CaV2O6 in C2/m was studied in PBE+D3, where its cell volume per atom equals 14 Å^3/atom.

antifluorite Be2C was studied in PBEsol, where its cell volume per atom equals 7 Å^3/atom. In experiments on it, the volume is 6.77 Å³/atom (diffraction).

Cl3In in C2/m was studied in optB86b-vdW, where its cell volume per atom equals 27 Å^3/atom.

CuSO4 in Pnma was studied in vdW-DF-cx, where its cell volume per atom equals 11 Å^3/atom. In the lab, CuSO4 (Pnma) shows a volume of 11.36 Å³/atom (diffraction).

Within vdW-DF3-opt2, HgIn2Te4 in I-42m is found to have a cell volume per atom of 35 Å^3/atom. In the lab, HgIn2Te4 (I-4) shows a volume of 33.81 Å³/atom (diffraction).

epsilon-FeSi was studied in B3LYP, where its cell volume per atom equals 12 Å^3/atom.

Cu3SbSe3 in Pnma was studied in PBE, where its cell volume per atom equals 21 Å^3/atom. As measured, Cu3SbSe3 (Pnma) has a volume of 20.70 Å³/atom (diffraction).

Within LDA, BiP2S7Tl2 in C2/c is found to have a cell volume per atom of 24 Å^3/atom. In experiments on it, the volume is 25.30 Å³/atom (175 K, diffraction).

rhombohedral F3Ga was studied in PBE0, where its cell volume per atom equals 12 Å^3/atom. When F3Ga (R-3c) is measured, the volume is 11.77 Å³/atom (293 K, diffraction).

Within HSE06, K2Si4O9 in P63/m is found to have a cell volume per atom of 12 Å^3/atom. In experiments on it, the volume is 12.00 Å³/atom (diffraction).

Within LDA, CsDyTe3Zn in Cmcm is found to have a cell volume per atom of 33 Å^3/atom. In the lab, it shows a volume of 35.46 Å³/atom (153 K, diffraction).

Within PBEsol, rocksalt SeYb is found to have a cell volume per atom of 23 Å^3/atom. When SeYb (Fm-3m) is measured, the volume is 22.67 Å³/atom (diffraction).

Within vdW-DF3-opt2, Zr2Ag in I4/mmm is found to have a cell volume per atom of 21 Å^3/atom. Experiment gives it a volume of 21.08 Å³/atom (diffraction).

perovskite EuMnO3 was studied in r2SCAN+rVV10, where its cell volume per atom equals 11 Å^3/atom. Experiment gives it a volume of 11.67 Å³/atom (diffraction).

Within BEEF-vdW, BaS5Sn2 in Pccn is found to have a cell volume per atom of 27 Å^3/atom. As measured, BaS5Sn2 (Pccn) has a volume of 25.21 Å³/atom (293 K, diffraction).

Within AM05, orthorhombic MnO3Tb is found to have a cell volume per atom of 11 Å^3/atom. Experimentally, it has a volume of 11.49 Å³/atom (diffraction).

tetragonal BaTiO3 in P4mm was studied in r2SCAN, where its cell volume per atom equals 13 Å^3/atom. In experiments on it, the volume is 12.81 Å³/atom (298 K, diffraction).

Within B3LYP, D03 Mn3Si is found to have a cell volume per atom of 15 Å^3/atom. When it is measured, the volume is 11.67 Å³/atom (diffraction).

Li2O3Si in Cmc2_1 was studied in BEEF-vdW, where its cell volume per atom equals 10 Å^3/atom. In the lab, it shows a volume of 9.83 Å³/atom (298 K, diffraction).

Within HSEsol, B4O7Pb in Pmn2_1 is found to have a cell volume per atom of 8 Å^3/atom. Experimentally, it has a volume of 8.58 Å³/atom (293 K, diffraction).

euclase (AlBeHO5Si) was studied in revPBE, where its cell volume per atom equals 9 Å^3/atom. As measured, it has a volume of 8.67 Å³/atom (diffraction).

MgTa2O6 in P42/mnm was studied in BLYP, where its cell volume per atom equals 12 Å^3/atom. Experimentally, MgTa2O6 (P42/mnm) has a volume of 11.38 Å³/atom (diffraction).

Au2V in Cmcm was studied in r2SCAN+D4, where its cell volume per atom equals 16 Å^3/atom. Experimentally, it has a volume of 15.93 Å³/atom (diffraction).

CaAlSiN3 in Cc was studied in r2SCAN+D3, where its cell volume per atom equals 12 Å^3/atom.

Within PBEsol, AgCs2F4 in Cmce is found to have a cell volume per atom of 21 Å^3/atom. When AgCs2F4 (I4/mmm) is measured, the volume is 21.27 Å³/atom (diffraction).

cubic Na2S was studied in revPBE, where its cell volume per atom equals 25 Å^3/atom. When it is measured, the volume is 23.39 Å³/atom (diffraction).

Cu2Rb2S4Ti in P4_2/mcm was studied in PBEsol, where its cell volume per atom equals 22 Å^3/atom. Experiment gives it a volume of 22.95 Å³/atom (153 K, diffraction).

cuprostibite (Cu2Sb) was studied in PBE, where its cell volume per atom equals 17 Å^3/atom. Measurements on it find a volume of 16.28 Å³/atom (diffraction).

Within HSE06, L12 Al3Sc is found to have a cell volume per atom of 17 Å^3/atom.

Within LAK, Ni3Ta in P2_1/m is found to have a cell volume per atom of 13 Å^3/atom. Experiment gives Ni3Ta (Pmmn) a volume of 12.22 Å³/atom (diffraction).

B2 AuSc was studied in PBEsol, where its cell volume per atom equals 19 Å^3/atom. When it is measured, the volume is 19.14 Å³/atom (diffraction).

Within PBEsol, cubic perovskite Cl3MnTl is found to have a cell volume per atom of 24 Å^3/atom.